Q: What does SevenNet-l3i5+D3(BJ) (machine-learned potential) give for scandium orthoaluminate (ScAlO3) (R3c, No. 161)?
A: The volume per atom is 9.8 Å^3/atom.
In experiments on ScAlO3 (Pnma), the volume is 9.30 Å³/atom (diffraction).

Q: What does PBE+U give for Sc2Cr2O7 (I41/amd)?
A: The volume per atom is 10.5 Å^3/atom.

Q: What does SevenNet-l3i5+D3(BJ) (machine-learned potential) give for lithium metaniobate (LiNbO3) (P4mm, No. 99)?
A: The volume per atom is 12.9 Å^3/atom.
As measured, LiNbO3 (R3c) has a volume of 10.62 Å³/atom (diffraction).

Q: What does DFT-r2SCAN give for HfVN2 (P4/mmm) (no spin)?
A: The volume per atom is 10.3 Å^3/atom.

Task: estimate the DFT-PBE result for Ba2OTe (P3m1, No. 156) (at 1.5 GPa).
Answer: volume per atom 38.1 Å^3/atom
Experiment gives Ba2OTe (P4/nmm) at ambient pressure a volume of 31.49 Å³/atom (200 K, diffraction).

Q: What does PET-MAD-S 1.6 (machine-learned potential) give for RbTe2Se6 (R-3m, No. 166) (at 3 GPa)?
A: The volume per atom is 31.6 Å^3/atom.

Q: What does SevenNet-0 (machine-learned potential) give for Rb4Pd3Ni3S8 (C2, No. 5) (+2% biaxial strain in the (001) plane)?
A: The volume per atom is 25.5 Å^3/atom.

Task: estimate the DFT-PBE result for tantalum monophosphide (TaP) (P-6m2, No. 187) (at 10 GPa).
Answer: volume per atom 15.2 Å^3/atom

Q: What does DFT-PBE give for DyFeSn (Pnma)?
A: The volume per atom is 21.3 Å^3/atom.

Q: What does DFT (LDA) give for Ni4SiGe3 (P2_1/m, No. 11) (+0.8% biaxial strain in the (010) plane)?
A: The volume per atom is 12.5 Å^3/atom.

Q: What does DFT (LDA) give for Hf3NbSe8 (C2/m)?
A: The volume per atom is 22.7 Å^3/atom.

Q: What does DFT-PBEsol give for beta′-molybdic oxide (P2_1/c, No. 14) (-1% biaxial strain in the (001) plane)?
A: The volume per atom is 13.4 Å^3/atom.
Measurements on unstrained MoO3 (P21/c) find a volume of 13.34 Å³/atom (diffraction).

Q: What does DFT (LDA) give for WCo2Al (P4/mmm, No. 123)?
A: The volume per atom is 11.7 Å^3/atom.

Q: What does DFT-PBEsol give for HSbTe3 (R-3, No. 148)?
A: The volume per atom is 25.0 Å^3/atom.

Q: What does DFT-PBE give for rhombohedral BiFeO3 (R3c) (+0.8% uniaxial strain along [0001]) (remark: not the ground state)?
A: The volume per atom is 12.5 Å^3/atom.
Measurements on unstrained BiFeO3 (R3c) find a volume of 12.48 Å³/atom (diffraction).

Q: What does PBE+D3(BJ) give for Sn2S3Te (P3m1, No. 156)?
A: The volume per atom is 23.6 Å^3/atom.

Q: What does Stillinger-Weber (force field) give for Zn4SSe2Te (I-4, No. 82) (+2.25% uniaxial strain along [100])?
A: The volume per atom is 23.7 Å^3/atom.

Task: estimate the DFT-PBE result for ZrSnO4 (P-4m2, No. 115).
Answer: volume per atom 11.8 Å^3/atom

Q: What does CHGNet 0.3.0 (machine-learned potential) give for CuIn2GeO6 (P-6m2, No. 187) (+3% biaxial strain in the (11-20) plane)?
A: The volume per atom is 12.3 Å^3/atom.

Task: estimate the SevenNet-0 (machine-learned potential) result for TaSiC2 (P3m1, No. 156) (P3m1 order with 38% unlike pairs).
Answer: volume per atom 12.2 Å^3/atom

Q: What does DFT-r2SCAN give for CaCd2As2 (P-3m1)?
A: The volume per atom is 24.2 Å^3/atom.
When CaCd2As2 (P-3m1) is measured, the volume is 23.99 Å³/atom (diffraction).

Task: estimate the Stillinger-Weber (force field) result for CdZn5S6 (P3m1, No. 156) (+3% biaxial strain in the (0001) plane).
Answer: volume per atom 21.2 Å^3/atom

Q: What does DFT-PBEsol give for tellurobismuthite (dibismuth tritelluride)?
A: The volume per atom is 32.4 Å^3/atom.
Measurements on it find a volume of 33.87 Å³/atom (diffraction).

Task: estimate the GFN1-xTB (tight binding) result for boron monophosphide (BP) (P-6m2, No. 187).
Answer: volume per atom 11.0 Å^3/atom
In experiments on BP (F-43m), the volume is 11.68 Å³/atom (diffraction).